crystal; symmetry; case; functional; result; experiment
Cu3SbS4; P-43m, no. 215; uniaxial strain ∥ [111]: +2.4%; DFT-r2SCAN; V/N 19.6 Å³/atom; unstrained Cu3SbS4 (I-42m): volume = 19.49 Å³/atom (diffraction)
CrZnF6; R-3, no. 148; uniaxial strain ∥ [0001]: -2.4%; DFT-HSE06; "cell length a 5.235 Å; c-axis length 13.00 Å; ρ 3.735 g/cm^3; ⟨dNN⟩ 1.842 Å; shortest F–neighbor distance in the first coordination shell 1.815 Å; maximum first-shell bond length around fluorine 2.028 Å"; -
InSr2NaI2Br4; P1, no. 1; -; DFT-PBEsol; E_form -1.71 eV/atom; -
Mg2SrTeO6; R-3, no. 148; -; G0W0+BSE; "ground-state direct-exciton binding energy 1.557 eV; lowest optically allowed excitonic transition energy 5.621 eV; refractive index at 589 nm including excitonic effects 1.768"; -
Al3Ga2N5; R3m, no. 160; -; PET-OMAD-S (machine-learned potential); "c44 93.23 GPa; Poisson's ratio νH in the Hill approximation 0.260; Vickers hardness predicted by an empirical model 16.33 GPa; speed of sound (longitudinal, polycrystalline) 8.663 km/s; isotropic aggregate VS 4.932 km/s; Debye temperature ΘD from the average sound velocity 737.3 K"; -
monoclinic aluminum niobate; -; -; DFT-PBEsol; "G_VRH 78.30 GPa; Young's modulus (Voigt–Reuss–Hill average) 206.1 GPa; Poisson's ratio νH in the Hill approximation 0.316; speed of sound (longitudinal, polycrystalline) 8.197 km/s; isotropic aggregate VS 4.251 km/s"; -
Ba4SiGeS4Se4; Pm, no. 6; uniaxial strain ∥ [010]: -0.75%; MACE-MPA-0 (machine-learned potential); "strain energy 0.239 meV atom⁻¹; longitudinal stress in uniaxial tension (+) or compression (−) -0.337 GPa"; -
Ga3AlLa4; Cm, no. 8; biaxial ε∥ = -1%, (001) plane; DFT-HSE06; calculated E_gap 0.00 eV; -
KCsSe; P4/nmm, no. 129; -; PBEsol+D3(BJ); calculated lowest direct band-gap energy E_dir 1.909 eV; -
Mn2FeAl; P4/mmm; on the lattice of Mn2FeGa; DFT-PBEsol; lowest zone-center optical phonon frequency (negative if imaginary) 175.5 1/cm; -
In3CuAs2Se2; P-4m2, no. 115; -; DFT-r2SCAN; bulk modulus B 58 GPa; -
SnV2TiS8; P2/m, no. 10; -; mTASK; net magnetic moment μ 0.17 μB/atom; -
Ga2CuLiSe4; I-42m, no. 121; uniaxial strain ∥ [100]: +0.5%; BEEF-vdW; "strain energy 0.068 meV atom⁻¹; longitudinal stress in uniaxial tension (+) or compression (−) 0.193 GPa"; -
WMoS4; R3m; -; PBEsol+DMFT; calculated E_gap 0.80 eV; Mo0.5W0.5S2 (R3m): band gap = 2.2 eV (nanostructure, 1 layer, 295 K, scanning tunnelling spectroscopy)
BiIrTi; F-43m, no. 216; -; DSH; calculated E_gap 1.00 eV; -
BaSc2S2Se2; Cccm; -; r²SCAN0; calculated E_gap 4.28 eV; -